Simulation summary

## NaNbS2 (P63/mmc), Mg substituting for Na, 1 in 8
revPBE results
calculated largest spacing between adjacent energy levels near the Fermi level: 0.312 eV
calculated occupied-unoccupied gap: 0.000 eV

## MoCu2Al (P4/mmm)
PET-OMAD-S (machine-learned potential) results
remark: doubtful: it relaxed to a cell whose proportions differ from the given one's by over 8%
enthalpy of formation: 0.02 eV/atom

## ScYN2, (11-20)-oriented film, slab thickness of about 8 Å
DFT (PBE) results
electron affinity χ: 1.32 eV

## Mg6SnAs (Amm2)
DFT (PBEsol) results
density of states N(E) averaged over approximately EF ± 0.4 eV: 0.373 states/eV per atom

## Ga2PSb(11-20) (R3m), d_slab = 6.1 Å
DFT-LDA results
mean NN distance: 2.402 Å
extent of the slab's atomic coordinates along the surface normal: 4.843 Å
minimum interatomic distance: 2.305 Å

## tetragonal tin difluoride(001), d_slab = 10.3 Å
HSE06 hybrid DFT results
remark: doubtful: the step to a band edge, which was taken from another method's bands, may not hold here
calculated E_gap: 3.97 eV

## CdZnSe2 (P3m1), (11-20) surface, 6.2 Å film
DFT (PBE) results
calculated direct band gap: 1.973 eV
lab value: bulk CdZnSe2 (alloy, F-43m): band gap 2.1 eV (experimental value quoted from Adachi's 2009 compilation)

## Ag2In3, (0001)-oriented film, slab thickness of about 12 Å
WC results
remark: doubtful
density of states N(E) averaged over approximately EF ± 0.2 eV: 0.508 states/eV per atom

## vanadium(IV) sulfide (P-3m1), two-dimensional (2D) nanosheet, 2-layer-thick film
DFT-LDA results
work function Φ: 5.80 eV

## CrMnAs2(010) (Pmc2_1), d_slab = 6.1 Å
DFT (PBEsol) results
total magnetic moment per atom: 1.17 μB/atom

## Be6Te5Se (Cm)
DFT-LDA results
atomic volume: 20.7 Å^3/atom

## A15 V3As (Pm-3n)
HSE06 hybrid DFT results
calculated E_gap: 0.00 eV
lab value: band gap 0 eV (A15, a metal, no gap)

## beta-AuSe (C2/m)
r²SCAN+D3(BJ) results
density of states N(E) averaged over approximately EF ± 0.4 eV: 0.151 states/eV per atom

## MgAl4 (P-1), (010) surface, 18.8 Å film
DFT (PBE) results
calculated E_gap: 0.00 eV

## HfTiN (Cmmm), (010) surface, 11.2 Å film
DFT (PBE) results
work function Φ: 3.50 eV

## nickeline (nickel monoarsenide) (P6_3/mmc), neutral Ni on the As site, supercell size: 32 atoms
DFT (PBE) results
average outward movement of the atoms coordinating the defect site: 0.036 Å
largest host-atom relaxation distance: 0.092 Å

## In4GaAlN6 (P3m1), neutral In vacancy (site 3 of 4), 36-atom cell, from the pure elements
DFT (PBEsol) results
remark: doubtful
ΔEf: 6.20 eV

## HfZrC2 (P4/nmm), (100) surface, 8.2 Å film
DFT (PBE) results
work function Φ: 3.66 eV

## YAlSi (Cmcm), neutral missing Si atom, supercell size: 36 atoms
r2SCAN meta-GGA results
average outward movement of the atoms coordinating the defect site: -0.010 Å
largest host-atom relaxation distance: 0.067 Å

## In7Te10 (R32), neutral Te vacancy (site 5 of 5), 34-atom cell, In-rich
r2SCAN meta-GGA results
remark: doubtful: it includes the strain energy of another functional's geometry
ΔEf: 1.15 eV

## Sc4InN5 (R-3m), neutral missing N atom (site 3 of 3), 30-atom cell, chemical potentials of the pure elements
SevenNet-l3i5 (machine-learned potential) results
ΔEf: 3.44 eV

## delafossite LaCuO2 (R-3m), (10-10) surface, 6.7 Å film
WC results
calculated E_gap: 0.41 eV

## ZrTiN2(110) (P4/mmm), d_slab = 11.0 Å
DFT (PBEsol) results
surface energy σ: 1.46 J/m2

## zinc telluride
DFT (PBE) results
atomic volume: 29.5 Å^3/atom
lab value: volume 28.08 Å³/atom (diffraction)